At the DFT (r2SCAN) level, Li2InAlTe4 (I-4) shows an energy of formation of -0.82 eV per atom. According to DFT (r2SCAN), Na1 Nb1 S2 (No. 194) has a volume of 17.8 Å³ per atom. When Na1 Nb1 S2 (P63/mmc) is measured, the volume is 17.81 Å³/atom (diffraction). According to anisotropic Eliashberg theory in r2SCAN, TiNiSi-type YPdAl has a superconducting temperature by anisotropic Eliashberg theory in r2SCAN, with any correction for spin-orbit coupling of 0.1 K. At the r2SCAN+rVV10 level, S1 Se5 W3 (No. 12) (temperature: 300) shows a lattice thermal conductivity along c at 300 K by the Boltzmann equation in r2SCAN of 2.54 W/(m K). At the DFT (r2SCAN) level, Mn1 Pd2 (001) (No. 62) shows a surface energy of 1.75 J/m². According to DFT (r2SCAN), Ba1 Rh1 Sn1 (101) (No. 62) has a work function of 1.99 eV. At the DFT (r2SCAN) level, chalcopyrite-type zinc tin antimonide (101) (remark: may be polar) shows a surface energy of 0.60 J/m². According to DFT (r2SCAN), Ge1 Pt1 Y2 (No. 11) has an energy of formation of -1.20 eV per atom. According to DFT (r2SCAN), C3 Si1 V4 (No. 194) has an energy of formation of -0.56 eV per atom. According to Boltzmann equation in r2SCAN+D4, Ge1 Si1 Te3 (No. 162) has a share of the lattice thermal conductivity that is tunnelling between modes at 300 K by the Boltzmann equation in r2SCAN of 5.36 % and a mean width of the phonons, as a share of their frequency, in r2SCAN with dispersion forces at 300 K of 2.1 %. At the r2SCAN+rVV10 level, Ba1 Bi2 Zn1 (No. 139) shows a net moment of 0.00 μB per atom. At the DFT (r2SCAN) level, Hf1 Ni2 Si2 (No. 139) shows a density of 8.76 g/cm³, an energy above competing phases of -8 meV/atom, a cohesive energy of 5.78 eV/atom and a states at Fermi level of 0.47 per eV per atom. According to r2SCAN+rVV10, ZnAl2GeN4 (Pmn21) has a calculated band gap of 3.54 eV. According to Boltzmann equation in PET-MAD, on a structure that the potential relaxed and DFT didn't, In1 Sc1 Te3 (No. 160) (temperature: 300) has a mean lattice thermal conductivity at 300 K by the Boltzmann equation in a learned potential of 4.49 W/(m K), a lattice thermal conductivity in its best direction at 300 K by the Boltzmann equation in a learned potential of 6.11 W/(m K), a lattice thermal conductivity in its worst direction at 300 K by the Boltzmann equation in a learned potential of 1.23 W/(m K), a ratio of the best direction's lattice thermal conductivity to the worst's at 300 K by the Boltzmann equation in a learned potential of 4.96, a mean lattice thermal conductivity with one isotope of each element at 300 K by the Boltzmann equation in a learned potential of 4.56 W/(m K) and a mean width of the phonons, as a share of their frequency, at 300 K by the Boltzmann equation in a learned potential of 1.18 %. At the DFT (r2SCAN) level, Ga8 Se1 (No. 139) shows a width of the hyperbolic range of photon energy of 0.00 eV, a chroma C* of 2, a lightness L* of 95.3, a redness a* of 0.00, a yellowness b* of 2 and a least plasma energy over polarisations of 7.43 eV. At the r2SCANh, of the electrons alone, at long wavelengths level, K2 O11 Sb4 (No. 12) shows a birefringence of 0.076 and a refractive index of 1.721.